Computed values

PbFI, sheet by DFT-PBEsol => ionization energy 6.53 eV
TlBiCl6 (space group R-3m) by HSEsol => computed band gap 1.76 eV
Li4RhO4 (space group I4/m) by SevenNet-l3i5 (machine-learned potential) => enthalpy of formation -1.49 eV per atom
MoWCoNi2Si4 (space group C2), C2 order with 0% unlike pairs by HSEsol+SOC (remark: doubtful: it includes the strain energy of another functional's geometry) => ΔE relative to the Cm configuration -1.626 meV/atom
silver chromium thiophosphate (space group P2/c), -2.4% strain applied along the [001] axis by r2SCAN+rVV10 (remark: not the ground state) => electron band mass 1.47 mₑ
Zr8MnNi (space group C2/m), -0.75% strain applied along the [010] axis by DFT-r2SCAN => V/N 20.4 A^3/atom
Ba2YNbO6 (space group Fm-3m), +2.4% biaxial strain in the (001) plane by PET-OMAD-S (machine-learned potential) (remark: without LO-TO splitting) => highest Γ-point phonon frequency 764 cm⁻¹ [experiment: unstrained Ba2YNbO6 (Fm-3m): highest zone-centre phonon = 806 cm⁻¹ (powder, Raman)]
B3P2As (space group P3m1) by DFT-r2SCAN => mh* (harmonic average over directions) 0.252 mₑ
pyrite-type GeN2, (001) biaxial strain, ε = -0.5% by GW (G0W0 from PBEsol) => computed band gap 3.81 eV
Cr2Ru (space group Fd-3m), external pressure of 1.5 GPa by CHGNet 0.3.0 (machine-learned potential) => V/N 12.2 A^3/atom
CsRbAuBr4 (space group Pmmm) by DFT-r2SCAN => near-Fermi-level density of states (DOS, window half-width ≈ 0.2 eV) 0.453 states/eV per atom
thallium antimony telluride (space group R-3m), external pressure of 1.5 GPa by DFT-r2SCAN => volume change -4.102 %
Cu5WSi4 (space group P4/mmm) by DFT-PBEsol => lowest zone-center optical phonon frequency (negative if imaginary) 52.67 cm⁻¹
Ba2HgBi2 (space group Ibam) by SevenNet-l3i5 (machine-learned potential) => lowest zone-center optical phonon frequency (negative if imaginary) 25.10 cm⁻¹
Cs2H2SSe (space group P-1) by WC => electron band mass 0.36 mₑ
C12H8AuN5O3 (space group C2) by r2SCAN+D4+SOC => V/N 11.3 A^3/atom
orthorhombic antiperovskite Ca3SiO (space group Pnma) by N12 (remark: doubtful) => V/N 19.7 A^3/atom [experiment: volume = 20.98 Å³/atom (diffraction)]
KCaTi2O6 (space group P4/mmm) by DFT-r2SCAN => V/N 11.8 A^3/atom
Mg2YSbO6 (space group R3), +2.4% [0001]/[1-100] shear strain by HSEsol => computed lowest direct band-gap energy E_dir 5.450 eV
LaScCu2Ni2 (space group P-3m1) by DFT-r2SCAN => enthalpy of formation -0.26 eV per atom
Ge3Si3C2 (space group Pmm2) by DFT-r2SCAN => distance from Si to its farthest first-shell neighbor 2.317 Å
MgCu5S5Se (space group P3m1), (0001) biaxial strain, ε = +0.75% by DFT-r2SCAN => (0001) out-of-plane strain -0.740 %
La2InTe (space group Imma) by DFT-PBEsol => enthalpy of formation -0.95 eV per atom
In4N2AsSb (space group P3m1) by MACE-MPA-0 (machine-learned potential) => lowest zone-center optical phonon frequency (negative if imaginary) 19.66 cm⁻¹
FeRh5Ni2 (space group I4/mmm) by PET-OMat-S (machine-learned potential) => lowest zone-center optical phonon frequency (negative if imaginary) 122.2 cm⁻¹
C6H2Br2N2O (space group P2_12_12_1), external pressure of 2 GPa by r2SCAN+D3(BJ) => lattice constant a 3.829 Å, b-axis lattice constant 6.369 Å, lattice parameter c 26.58 Å, D_calc 2.847 g/cm³, ⟨dNN⟩ 1.339 Å, d_min(N–first shell) 1.316 Å [experiment: C6H2Br2N2O (P212121): a = 4.098, b = 6.553, c = 26.857 Å (200 K, diffraction, on the paper's own axes)]
PbHg2Zn2Se5 (space group R3m) by DFT-r2SCAN (remark: doubtful: the gap is so narrow that the bands may be inverted) => mh* (harmonic average over directions) 0.145 mₑ
MgCuAlTe3 (space group Cm) by DFT-HSE06 => B0 46 GPa
hafnium diselenide (space group Pnma) by TASK => computed band gap 0.86 eV [experiment: HfSe2 (P-3m1): band gap = 1.1 eV]
Ni3PtCu (space group R3m), at 2.5 GPa by DFT-r2SCAN => V/N 11.9 A^3/atom
V5Te4 (space group I4/m), at 1.5 GPa by PBEsol+DMFT => maximum dynamically screened moment of a d shell in the paramagnetic state 1.901 μ_B, largest equal-time local magnetic moment of any d shell 2.580 μ_B
Zr2Ag (space group Cmmm) by DFT (LDA) (remark: doubtful: it includes the strain energy of another functional's geometry) => enthalpy of formation 0.00 eV per atom